First-principles data

Crystal; Space group; System; experimental value; Functional; Remark; Result
brunogeierite (Fe2GeO4); -; -; ordered moment = 4.05 μB (for Fe, the largest amplitude of a modulated moment, at 1.8 K, by neutron diffraction, on a powder); LAK; -; "average DOS within approximately ±0.4 eV of the Fermi level 0.364 states/eV per atom; spin polarization near the Fermi level -98.27 %; maximum local spin moment 3.652 μB"
ordered Ge0.25Si0.75; #10; -; -; GFN1-xTB (tight binding); doubtful: the gap is so narrow that the bands may be crossed or inverted; theoretical bandgap energy 0.06 eV
TlCu2LaBa2O7; #25; +0.5% strain applied along the [001] axis; -; r²SCAN; -; "lattice constant a 3.897 Å; unit-cell parameter b 12.63 Å; lattice constant c 3.953 Å; ρ 7.314 g/cm3; average nearest-neighbor distance 2.172 Å; smallest first-neighbour distance of barium 2.618 Å"
ZrZn3; Pm-3m; on the lattice of TiZn3; -; LDA; -; "C44 117.3 GPa; Poisson's ratio from the Hill-averaged bulk and shear moduli 0.326; longitudinal acoustic velocity (polycrystalline average) 5.936 km s⁻¹; transverse wave speed c_T in a polycrystalline solid 3.017 km s⁻¹; Θ_D (elastic) 419.1 K"
AgIn2; R3m; +1.5% uniaxial strain along [11-20]; unstrained AgIn2 (C16, I4/mcm): band gap = 0 eV (a metal, no gap); revPBE; -; theoretical bandgap energy 0.00 eV
Sc3Y2N5; #139; -; -; r²SCAN; -; volume per atom 12.8 Å^3/atom
Al3GaIn2As6; #8; -; -; GGA-PBE; -; ΔH_f -0.37 eV atom⁻¹
WC-type NbN; -; +0.75% biaxial strain parallel to (11-20); -; r²SCAN; -; average DOS within approximately ±0.2 eV of the Fermi level 0.072 states/eV per atom